DFT results

[DFT-LDA] γ-molybdenum monocarbide (space group P-6m2): cell volume per atom = 10 Å³/atom
[DFT (PBEsol)] Ca2Au4Zn3Ga (space group P-4m2): cell volume per atom = 20 Å³/atom
[SevenNet-l3i5 (machine-learned potential)] Ge5SiSn6 (space group P3m1), -1.6% biaxial strain in the (0001) plane: cell volume per atom = 29 Å³/atom
[r2SCAN meta-GGA] Cd3BeS2Te2 (space group Pm): cell volume per atom = 27 Å³/atom
[MACE-MPA-0 (machine-learned potential)] Al7Nb2Ni2Ta (space group Cm), -1% biaxial strain in the (100) plane: cell volume per atom = 15 Å³/atom
[r2SCAN meta-GGA] KSe2Ta (space group P63/mmc): cell volume per atom = 23 Å³/atom
[HSE06 hybrid DFT] AuIrS4 (space group P2/m): cell volume per atom = 19 Å³/atom
[PET-MAD-S 1.6+D3(BJ) (machine-learned potential)] AlFSe (space group P-1): cell volume per atom = 19 Å³/atom
[r2SCAN meta-GGA] Pt3Ti2 (space group Cmcm), +1.6% uniaxial strain along [001]: cell volume per atom = 16 Å³/atom
[DFT (PBEsol)] GeSc2Te4 (space group Fd-3m): cell volume per atom = 31 Å³/atom
[r2SCAN meta-GGA] GeMnMoV (space group F-43m) (remark: not the ground state; doubtful): cell volume per atom = 14 Å³/atom
[MS2] Ge5STe4 (space group R-3m): cell volume per atom = 24 Å³/atom
[HSE06 hybrid DFT] Ni3Ag6Sn2Bi (space group P3m1): cell volume per atom = 17 Å³/atom
[r2SCAN meta-GGA] As3GaIn4P2 (space group Imm2): cell volume per atom = 21 Å³/atom
[SCAN+rVV10] GeSi8Sn (space group Imm2), +1% uniaxial strain along [001]: cell volume per atom = 21 Å³/atom
[Tersoff (force field)] GeSi13 (space group Cm), at 0.5 GPa: cell volume per atom = 20 Å³/atom
[rev-vdW-DF2] Mo2STe7V2 (space group P3m1): cell volume per atom = 24 Å³/atom
[MACE-MPA-0 (machine-learned potential)] SbTeY2 (space group P4/mmm): cell volume per atom = 30 Å³/atom
[r2SCAN meta-GGA] double perovskite Ba2O6UZn: cell volume per atom = 15 Å³/atom
[r2SCAN meta-GGA] CaGa2Mg5 (space group Immm): cell volume per atom = 23 Å³/atom
[PET-OMat-S (machine-learned potential)] Ge2NiPt (space group Pm), -2.4% biaxial strain in the (100) plane: cell volume per atom = 15 Å³/atom
[PET-OMAD-S (machine-learned potential)] fcc iridium (space group Fm-3m), -1.5% biaxial strain in the (110) plane: cell volume per atom = 14 Å³/atom [measured: unstrained Ir (Fm-3m): volume 14.15 Å³/atom (diffraction)]
[r2SCAN meta-GGA] Nb2PbS6 (space group P-31m): cell volume per atom = 24 Å³/atom
[OFR2] GeLaPt3 (space group P4mm): cell volume per atom = 19 Å³/atom